DFT results

wurtzite BeTe (space group P63mc), +1.5% biaxial strain in the (11-20) plane by DFT-r2SCAN (remark: without LO-TO splitting) → ω$_{max}$(Γ) 483 cm-1; vs measured: BeTe (F-43m): highest zone-centre phonon = 461 cm⁻¹ (film, Raman scattering)
CdGa$_4$P$_4$Se (space group #160), uniaxially strained by +1% along [0001] by DFT-r2SCAN (remark: without LO-TO splitting) → ω$_{max}$(Γ) 370 cm-1